## PtPdSi [F-43m]
LAK results
formation energy: -0.66 eV per atom

## calcium thioaluminate [I422]
PBEsol results
mean electron effective mass: 0.48 electron masses

## CsCu4S3 [P4/mmm]
PBEsol results
volume: 18.0 Å³ per atom

## CdY2Ag [P4/mmm], +1.2% biaxial strain in the (001) plane
MACE-MPA-0 (machine-learned potential) results
lowest optical phonon at the zone centre (negative if imaginary): 76.54 cm⁻¹

## aluminium monosulfide [Pnnm]
PBEsol results
remark: without LO-TO splitting
highest zone-center phonon frequency: 494 cm⁻¹

## LiTlGeF6 [P312]
r²SCAN results
density: 4.776 g/cm³
mean distance to the nearest neighbour: 1.940 Å
lattice constant a: 5.126 Å
lattice constant c: 6.082 Å
mean distance from the Ge site to its 6 nearest neighbours: 1.807 Å

## Pt5IrSi3 [Amm2]
PBEsol results
bulk modulus: 226 GPa

## Ba4SnGeSeS7 [P1]
r2SCAN+D3(BJ)-ATM results
mean electronic relative permittivity: 4.657
long-wavelength refractive index (mean over directions): 2.158

## CaOs2Al3 [P4/mmm]
r²SCAN results
lowest optical phonon at the zone centre (negative if imaginary): 81.84 cm⁻¹

## Mo3Al2GaSb3 [Fmm2]
SG4 results
density of states within about 0.4 eV of the Fermi level: 0.200 states/eV per atom
energy of mixing from MoAlSb and MoGaSb in the I4mm structure: 1.517 meV/atom

## Na2CsNbO4 [I-42m]
MACE-MPA-0 (machine-learned potential) results
volume: 18.9 Å³ per atom

## CdZn3Se3Te [R3m]
Stillinger-Weber (force field) results
remark: without LO-TO splitting
highest zone-center phonon frequency: 321 cm⁻¹

## RbKLiRhH6 [P3m1]
PET-OMAD-S (machine-learned potential) results
bulk modulus: 17 GPa

## ZnInNO [Pmc2_1]
AM05 results
calculated smallest direct gap: 0.214 eV

## Zn4Pt2GaSi [P-6m2]
PBEsol results
formation energy: -0.40 eV per atom

## BaAl2O4 [P6322], -1.5% uniaxial strain along [0001]
B1WC results
calculated band gap: 5.38 eV
lab value: BaAl2O4 (P63): optical gap 6.5 eV (roughly, at 10 K, by ultraviolet excitation spectroscopy, on a powder)